First-principles data

Q: What does r²SCAN+D3(BJ) give for ZrTi2SnS8 (P2/m) (biaxial ε∥ = +1.5%, (001) plane)?
A: The unit cell dimension a is 6.238 Å, the cell parameter along the b axis is 3.599 Å, the cell length c is 11.53 Å, the density is 3.607 g/cm3, the mean nearest-neighbour (NN) spacing is 2.502 Å and the shortest Zr–X distance (X in the first shell) is 2.545 Å.

Task: estimate the DFT-PBEsol result for Pb2SnS3 (Imm2).
Answer: unit cell dimension a 4.134 Å, cell parameter along the b axis 17.55 Å, cell length c 4.149 Å, density 6.945 g/cm3 and mean nearest-neighbour (NN) spacing 2.859 Å

Q: What does DFT-r2SCAN give for InBiO4 (P2/c)?
A: The unit cell dimension a is 4.947 Å, the cell parameter along the b axis is 5.875 Å, the cell length c is 5.394 Å, the density is 8.218 g/cm3, the mean nearest-neighbour (NN) spacing is 2.092 Å and the lattice parameter β (conventional cell) is 91.66 deg.

In the lab, AlCl3 (C2/m) at ambient pressure shows a density of 2.46 g/cm³.
Task: estimate the HSE06+D3 result for AlCl3 (R-3) (at 6 GPa).
Answer: unit cell dimension a 5.715 Å, cell length c 16.09 Å, density 2.918 g/cm3, mean nearest-neighbour (NN) spacing 2.278 Å, shortest Cl–X distance (X in the first shell) 2.278 Å and longest Cl bond length in the first coordination shell 2.280 Å

Task: estimate the DFT-PBEsol result for TiVNi2Si4 (P4/mmm).
Answer: unit cell dimension a 3.788 Å, cell length c 6.728 Å, density 5.650 g/cm3 and mean nearest-neighbour (NN) spacing 2.513 Å

Task: estimate the DFT-r2SCAN result for NaBrF2 (P6_3/mmc) (-0.5% uniaxial deformation along [0001]).
Answer: unit cell dimension a 3.772 Å, cell length c 11.72 Å, density 3.238 g/cm3, mean nearest-neighbour (NN) spacing 2.086 Å, shortest Br–X distance (X in the first shell) 1.991 Å and longest Br bond length in the first coordination shell 1.991 Å

Task: estimate the r²SCAN+D3(BJ) result for TiMoS4 (R3m) (-2.4% uniaxial deformation along [1-100]).
Answer: unit cell dimension a 3.193 Å, cell length c 36.33 Å, density 4.159 g/cm3, mean nearest-neighbour (NN) spacing 2.394 Å, shortest Mo–X distance (X in the first shell) 2.394 Å and longest Mo bond length in the first coordination shell 2.419 Å

Task: estimate the DFT-r2SCAN result for Cs2AgAuTiS4 (C222) (at 0.5 GPa).
Answer: unit cell dimension a 5.919 Å, cell parameter along the b axis 13.80 Å, cell length c 6.042 Å, density 5.026 g/cm3, mean nearest-neighbour (NN) spacing 2.616 Å and shortest Ag–X distance (X in the first shell) 2.556 Å

Task: estimate the DFT-r2SCAN result for Ba3Ti2O7 (Fmm2) (-1.5% uniaxial deformation along [010]).
Answer: unit cell dimension a 5.727 Å, cell parameter along the b axis 20.92 Å, cell length c 5.750 Å, density 5.976 g/cm3, mean nearest-neighbour (NN) spacing 2.110 Å and shortest Ba–X distance (X in the first shell) 2.704 Å

Q: What does r²SCAN+D3(BJ) give for BSe (R-3m) (+1% biaxial strain in the (0001) plane)?
A: The unit cell dimension a is 3.284 Å, the density is 4.541 g/cm3, the mean nearest-neighbour (NN) spacing is 1.892 Å, the shortest Se–X distance (X in the first shell) is 2.104 Å and the longest Se bond length in the first coordination shell is 2.104 Å.

Task: estimate the DFT-r2SCAN result for BaPdCdGa (R3m) (+1% uniaxial deformation along [0001]).
Answer: unit cell dimension a 4.539 Å, cell length c 17.91 Å, density 6.640 g/cm3, mean nearest-neighbour (NN) spacing 2.881 Å, shortest Cd–X distance (X in the first shell) 2.820 Å and longest Cd bond length in the first coordination shell 2.827 Å

Measurements on B (R-3m) find a = 4.908, c = 12.567 Å (α-rhombohedral, hexagonal axes). Measurements on B (phase not stated) find a density of 2.46 g/cm³ (near STP).
Task: estimate the DFT-r2SCAN result for α-B (R-3m).
Answer: unit cell dimension a 4.899 Å, cell length c 12.51 Å, density 2.485 g/cm3, mean nearest-neighbour (NN) spacing 1.720 Å, shortest B–X distance (X in the first shell) 1.667 Å and longest B bond length in the first coordination shell 2.015 Å

As measured, unstrained BeS (cubic, F-43m) has a density of 2.36 g/cm³ (298 K).
Q: What does HSE06+D3 give for beryllium sulfide (P-3m1) (biaxial ε∥ = -1%, (0001) plane)?
A: The unit cell dimension a is 3.409 Å, the cell length c is 6.161 Å, the density is 2.200 g/cm3, the mean nearest-neighbour (NN) spacing is 2.061 Å, the shortest Be–X distance (X in the first shell) is 2.061 Å and the longest Be bond length in the first coordination shell is 2.184 Å.

Task: estimate the DFT-r2SCAN result for Nb2Ni (Fmmm).
Answer: unit cell dimension a 3.558 Å, cell parameter along the b axis 4.192 Å, cell length c 12.38 Å, density 8.796 g/cm3, mean nearest-neighbour (NN) spacing 2.609 Å and avg. distance from Nb to its 12 NNs 2.846 Å

Q: What does DFT-r2SCAN give for Y3PdIn2Al3 (P-62m)?
A: The unit cell dimension a is 7.170 Å, the cell length c is 4.429 Å, the density is 5.757 g/cm3 and the mean nearest-neighbour (NN) spacing is 2.823 Å.

Q: What does DFT-r2SCAN give for LiCo2Ge (I4/mmm)?
A: The unit cell dimension a is 3.917 Å, the cell length c is 5.541 Å, the density is 7.713 g/cm3, the mean nearest-neighbour (NN) spacing is 2.399 Å and the avg. distance from Co to its 8 NNs is 2.399 Å.

Task: estimate the DFT-r2SCAN result for BaIn2Te4 (P4/nbm).
Answer: unit cell dimension a 8.681 Å, cell length c 7.191 Å, density 5.376 g/cm3 and mean nearest-neighbour (NN) spacing 2.938 Å

Experimentally, V2B3 (Cmcm) has a = 3.06, b = 18.429, c = 2.984 Å (diffraction, on the paper's own axes).
Task: estimate the DFT-r2SCAN result for V2B3 (Cmcm) (+3% uniaxial deformation along [100]).
Answer: unit cell dimension a 3.113 Å, cell parameter along the b axis 18.25 Å, cell length c 2.954 Å, density 5.317 g/cm3, mean nearest-neighbour (NN) spacing 1.942 Å and shortest V–X distance (X in the first shell) 2.220 Å

When unstrained Fe3Al (BiF3 type (D03), Fm-3m) is measured, a = 5.792 Å. When unstrained Fe3Al (Fm-3m) is measured, the density is 6.7 g/cm³.
Q: What does DFT-r2SCAN give for Fe3Al (Fm-3m) (+1.2% biaxial strain in the (111) plane)?
A: The unit cell dimension a is 5.816 Å, the density is 6.570 g/cm3, the mean nearest-neighbour (NN) spacing is 2.480 Å, the shortest Fe–X distance (X in the first shell) is 2.479 Å, the longest Fe bond length in the first coordination shell is 2.531 Å and the out-of-plane strain normal to (111) is -0.991 %.

Task: estimate the r²SCAN+D3(BJ) result for NbW2S4Te2 (Cm) (at 3 GPa).
Answer: unit cell dimension a 15.68 Å, cell parameter along the b axis 3.324 Å, cell length c 7.257 Å, density 7.925 g/cm3, mean nearest-neighbour (NN) spacing 2.473 Å and shortest Te–X distance (X in the first shell) 2.686 Å

Q: What does DFT-r2SCAN give for ordered GaP0.75As0.25 (P3m1)?
A: The unit cell dimension a is 3.880 Å, the cell length c is 12.80 Å, the density is 4.447 g/cm3 and the mean nearest-neighbour (NN) spacing is 2.375 Å.

Q: What does DFT-r2SCAN give for Si4C3Ge (Pmm2) (biaxial ε∥ = +1%, (001) plane)?
A: The unit cell dimension a is 3.153 Å, the cell parameter along the b axis is 6.817 Å, the cell length c is 4.641 Å, the density is 3.679 g/cm3, the mean nearest-neighbour (NN) spacing is 1.967 Å and the shortest Ge–X distance (X in the first shell) is 2.308 Å.

Task: estimate the DFT-r2SCAN result for Nb5Cr (Cmmm) (biaxial ε∥ = -2.4%, (010) plane).
Answer: unit cell dimension a 4.596 Å, cell parameter along the b axis 13.87 Å, cell length c 3.162 Å, density 8.511 g/cm3, mean nearest-neighbour (NN) spacing 2.738 Å and shortest Cr–X distance (X in the first shell) 2.685 Å

Q: What does DFT-r2SCAN give for Cu4Zn2Sn2Se7S (P1) (pressurized to 4.5 GPa)?
A: The unit cell dimension a is 6.479 Å, the cell parameter along the b axis is 6.771 Å, the cell length c is 7.788 Å, the density is 5.868 g/cm3, the mean nearest-neighbour (NN) spacing is 2.345 Å and the shortest Zn–X distance (X in the first shell) is 2.319 Å.

Task: estimate the DFT-PBEsol result for MgFeNi2C (P4/mmm).
Answer: unit cell dimension a 3.783 Å, cell length c 3.703 Å, density 6.567 g/cm3 and mean nearest-neighbour (NN) spacing 2.027 Å

Q: What does r²SCAN+D3(BJ) give for HfSn3S3Se5 (P3m1)?
A: The unit cell dimension a is 3.750 Å, the cell length c is 24.48 Å, the density is 5.712 g/cm3, the mean nearest-neighbour (NN) spacing is 2.636 Å, the shortest Sn–X distance (X in the first shell) is 2.599 Å and the longest Sn bond length in the first coordination shell is 2.690 Å.

Q: What does DFT-r2SCAN give for In5N2PAs2 (R3m) (biaxial ε∥ = +1.6%, (0001) plane)?
A: The unit cell dimension a is 4.024 Å, the cell length c is 48.85 Å, the density is 5.695 g/cm3, the mean nearest-neighbour (NN) spacing is 2.375 Å, the shortest As–X distance (X in the first shell) is 2.560 Å and the longest As bond length in the first coordination shell is 2.651 Å.

Task: estimate the DFT-r2SCAN result for IrNi2InB (P4/mmm).
Answer: unit cell dimension a 3.946 Å, cell length c 4.052 Å, density 11.45 g/cm3 and mean nearest-neighbour (NN) spacing 2.147 Å

Q: What does DFT-r2SCAN give for MgAg2Cu (I4/mmm)?
A: The unit cell dimension a is 4.059 Å, the cell length c is 7.757 Å, the density is 7.889 g/cm3, the mean nearest-neighbour (NN) spacing is 2.807 Å, the shortest Mg–X distance (X in the first shell) is 2.807 Å and the longest Mg bond length in the first coordination shell is 2.870 Å.

Task: estimate the DFT-r2SCAN result for NbAu3 (P4/mmm).
Answer: unit cell dimension a 2.913 Å, cell length c 8.234 Å, density 16.25 g/cm3 and mean nearest-neighbour (NN) spacing 2.887 Å

Task: estimate the DFT-PBEsol result for magnesium hexafluorotitanate (R-3).
Answer: unit cell dimension a 5.442 Å, cell length c 13.35 Å, density 2.709 g/cm3 and mean nearest-neighbour (NN) spacing 1.881 Å

Task: estimate the DFT-r2SCAN result for Zr2AgZn6 (P6/mmm).
Answer: unit cell dimension a 7.555 Å, cell length c 3.008 Å, density 7.622 g/cm3 and mean nearest-neighbour (NN) spacing 2.638 Å